How well do first-principles methods describe Li2MnP2O7 (P21/c)?

Volume
- calculated, r2SCAN+U: 11.07 Å³/atom
- measured: 11.08 Å³/atom (295 K, diffraction)